Computed values

compound  space group  case  method  remark  result  measured
monoclinic Cd1 S1 Se2 Zn2  Cm, No. 8  +1% [100] uniaxial strain  PET-OMat-S (machine-learned potential)  -  average volume per atom 24.4 Å^3/atom  -
orthorhombic Nb1 Sn2  Fddd, No. 70  +2.4% [001] uniaxial strain  DFT (PBEsol)  -  average volume per atom 22.2 Å^3/atom  unstrained Nb1 Sn2 (Fddd): volume = 22.12 Å³/atom (diffraction)
rhombohedral Hf1 N1 Si1 Zr1  R3m, No. 160  -  optB88-vdW  -  density of states within about 0.2 eV of the Fermi energy 0.443 states/eV per atom; average Fermi velocity 5.827 10⁵ m/s  -
trigonal I1 Mn1 Ni1 P1  P3m1, No. 156  -  DFT (PBEsol)  -  magnetization M 0.76 Bohr magnetons per atom  -
AuCu3-type ScIn3  Pm-3m, No. 221  -3.6% [111] uniaxial strain  DFT (PBEsol)  without LO-TO splitting  ω_max(Γ) 210 1/cm  -
tetragonal Ba1 O6 Pb1 Ti2  P4/mmm, No. 123  at a pressure of 5 GPa  DFT (PBEsol)  doubtful  min. optical phonon freq. at Γ (imag. as negative) -96.31 1/cm  -
Au2FI  Amm2  -  PBE+D3(BJ)  -  average volume per atom 21.3 Å^3/atom  -
trigonal C6 Si5 Sn1  P3m1, No. 156  -3% [1-100] uniaxial strain  MACE-MPA-0 (machine-learned potential)  -  energy relative to the unstrained structure 11.31 meV per atom; uniaxial stress (+ tensile, − compressive) -10.44 GPa  -
trigonal Al1 Ga3 In2 P6  P3m1, No. 156  -  SevenNet-0+D3(BJ) (machine-learned potential)  -  Hill shear modulus 26.52 GPa; Young's modulus E in the Hill approximation 71.16 GPa; elastic stiffness constant C11 109.7 GPa; elastic stiffness constant C12 57.69 GPa; elastic stiffness constant C13 51.90 GPa; elastic stiffness constant C33 132.7 GPa  -
IrRhPt6  P-6m2  -1.2% biaxial strain in the (0001) plane  DFT (r2SCAN)  -  cell length a 5.398 Å; c 4.714 Å; density 20.46 g/cm^3; mean nearest-neighbour distance 2.686 Å; d_min(Rh–first shell) 2.699 Å; d_max from Rh to its first coordination shell 2.822 Å  -
orthorhombic ordered W0.5Mo0.5Ge0.5Si1.5  Amm2, No. 38  -  DFT (r2SCAN)  -  density of states within about 0.2 eV of the Fermi energy 0.077 states/eV per atom  -
ScGaO3  Cm  -0.8% biaxial strain in the (010) plane  DFT (PBE)  doubtful  hole effective mass (harmonic mean over directions) 2.268 mₑ  -
tetragonal Cu3 Ir1 Zr4  P4/mmm, No. 123  -  DFT (r2SCAN)  doubtful: it includes the strain energy of another functional's geometry  enthalpy of formation -0.33 eV atom⁻¹  -
cubic Cu3 Hf1 Se4 Tl1  P-43m, No. 215  -  MACE-MPA-0 (machine-learned potential)  -  enthalpy of formation -0.45 eV atom⁻¹  -
orthorhombic Ir1 O4 Rh1  Cmmm, No. 65  -  RPBE+SOC  -  density of states within about 0.2 eV of the Fermi energy 0.497 states/eV per atom  -
trigonal ordered In0.5Ga0.5N  P3m1, No. 156  +1% uniaxial deformation along [0001], cell otherwise fixed  HSE06@PBE  -  computed Eg (direct) 1.195 eV  In0.5Ga0.5N (alloy, wurtzite, P63mc): band gap = 1.75 eV (film, 295 K, optical absorption)
trigonal Cd1 Mg1 Te3 Zn1  P3m1, No. 156  -  DFT (r2SCAN)  -  elastic Debye temperature θD 188.6 K  -
orthorhombic ordered Hf0.5Zr0.5GeO4  Pmmm, No. 47  ε_biax = +1% in the (001) plane  DFT (PBE)  -  d_max from Hf to its first coordination shell 2.098 Å; strain perpendicular to the (001) plane -0.345 %  -
hexagonal cobalt monosilicide  P63/mmc, No. 194  starting from the wurtzite structure  DFT (PBEsol)  -  density 4.971 g/cm^3; mean nearest-neighbour distance 2.228 Å; cell length a 3.881 Å; c 4.457 Å; minimum distance from Co to any other atom 2.228 Å  CoSi (cubic, P213): density = 6.65 g/cm³
orthorhombic ordered In0.5Ga0.5P0.5As0.5  Pmm2, No. 25  ε_biax = -1.5% in the (001) plane  DFT (LDA)  -  min. optical phonon freq. at Γ (imag. as negative) 62.98 1/cm  -
trigonal Cd1 Pb2 Se1 Te2  P-3m1, No. 164  -  DFT (PBE)  -  enthalpy of formation -0.42 eV atom⁻¹  -
HfZr3N4  P-6m2  -2.25% biaxial strain in the (0001) plane  DFT (PBEsol)  -  strain perpendicular to the (0001) plane 1.243 %  -
Ru2FePb  Fm-3m  -  WC  -  average Fermi velocity 3.744 10⁵ m/s; largest local magnetic moment (spin contribution) 3.107 μ_B  -
CuAsF4  Cmmm  at 8 GPa  DFT (PBEsol)  -  magnetization M 0.03 Bohr magnetons per atom  -
monoclinic S1 Se1 Sn1  C2/m, No. 12  +2% [010] uniaxial strain  PET-OMat-S+D3(BJ) (machine-learned potential)  -  energy relative to the unstrained structure 2.914 meV per atom; uniaxial stress (+ tensile, − compressive) 1.831 GPa  -
half-Heusler ZrCoAs  -  -  DFT (LDA)  -  average volume per atom 15.6 Å^3/atom  -
SrHgAsBr  Pmm2  -  PET-MAD-S 1.6 (machine-learned potential)  -  min. optical phonon freq. at Γ (imag. as negative) 37.59 1/cm  -
orthorhombic Li1 Mg14 Ti1  Amm2, No. 38  -  DFT (PBEsol)  -  average volume per atom 21.7 Å^3/atom  -
FeNiB  Ima2  +2.4% biaxial strain in the (001) plane  DFT (PBE)  -  magnetization M 0.84 Bohr magnetons per atom  -
Ge3C  Cm  -  DFT (PBE)  -  incompressibility 82 GPa  -
MgGeO2  Pmn21  -  DFT (PBEsol)  -  average volume per atom 15.6 Å^3/atom  -
tetragonal Pt6 Sn1 Zn1  P4/mmm, No. 123  -1.2% [001] uniaxial strain  DFT (PBE)  -  mean ε_trans 0.467 %  -